PbSeO3 (P21/c): theory against experiment

Volume
- calculated, r2SCAN: 16.06 Å³/atom
- experiment: 15.87 Å³/atom (diffraction)